DFT (r2SCAN) run on Ca3GeO5 (space group No. 215), -1% biaxial strain in the (001) plane finished: E(ε) − E(0) = 1.008 meV atom⁻¹, average of the two in-plane principal stresses (tension taken as positive) = -0.981 GPa
DFT-PBEsol run on Ti3Ru3GeSi2 (space group P-62m) finished: ΔEf = -0.8 eV/atom
PET-OMat-S (machine-learned potential) run on LaRhPdSbAs (space group No. 129), -4.5% biaxial strain in the (001) plane finished: E(ε) − E(0) = 37.53 meV atom⁻¹, average of the two in-plane principal stresses (tension taken as positive) = -6.331 GPa
PBEsol+SOC run on NpPd2Si2 (space group No. 139), +1.2% biaxial strain in the (110) plane (remark: not the ground state) finished: magnetization M = 0.7 μ_B/atom
DFT (r2SCAN) run on CuZrF6 (space group No. 87) (remark: doubtful: it includes the strain energy of another functional's geometry) finished: ΔEf = -3.1 eV/atom
SOGGA run on Ba6Re2N6O (space group No. 148), +1.6% biaxial strain in the (0001) plane finished: electronic density of states near the Fermi level (within about 0.4 eV) = 0.548 states/eV per atom, max. atomic spin moment ms = 0.000 Bohr magnetons
DFT (r2SCAN) run on TaV5C4 (space group P4/m) finished: theoretical band gap = 0.0 eV
DFT (r2SCAN) run on Cs2PbF2Br2Cl2 (space group No. 69) (remark: doubtful) finished: direction-averaged hole mass mh (harmonic mean) = 1.305 m_e
r2SCAN-L run on Ta2WFe (space group No. 123), spins alternating (001) planes finished: electronic density of states near the Fermi level (within about 0.4 eV) = 0.686 states/eV per atom, max. atomic spin moment ms = 1.098 Bohr magnetons
GFN1-xTB (tight binding) run on MoS2 (space group R-3m) (remark: doubtful: it relaxed to a cell whose proportions differ from the given one's by over 8%) finished: bulk modulus B0 = 36 GPa [measured: MoS2 (P63/mmc): bulk modulus = 53.4 GPa (powder, energy-dispersive synchrotron XRD in a diamond anvil cell)]
PBEsol+SOC run on wurtzite CdS (space group No. 186), +1% uniaxial strain along [1-100], other dimensions held finished: theoretical Eg^dir = 0.963 eV [measured: unstrained CdS (P63mc): band gap = 2.42 eV]
hybrid DFT (HSE06) run on Rh5PtNi4 (space group No. 156), -1.2% uniaxial strain along [0001] (remark: doubtful: the cells may be in different spin or electronic states, so their differences needn't come from the stated change) finished: magnetization M = 0.8 μ_B/atom
DFT (r2SCAN) run on FeAu8 (space group I4/mmm) finished: electronic density of states near the Fermi level (within about 0.2 eV) = 0.525 states/eV per atom, spin polarization around the Fermi energy = -51.41 %, max. atomic spin moment ms = 3.306 Bohr magnetons
DFT (r2SCAN) run on KAlO2 (space group No. 194) finished: average volume per atom = 11 A^3/atom [measured: KAlO2 (Pbca): volume = 14.35 Å³/atom (diffraction)]
vdW-DF2 run on Y3Hg2Al7 (space group No. 166) finished: electronic density of states near the Fermi level (within about 0.4 eV) = 0.403 states/eV per atom
DFT (r2SCAN) run on Zr8NiRuGa2 (space group No. 89) finished: average volume per atom = 20 A^3/atom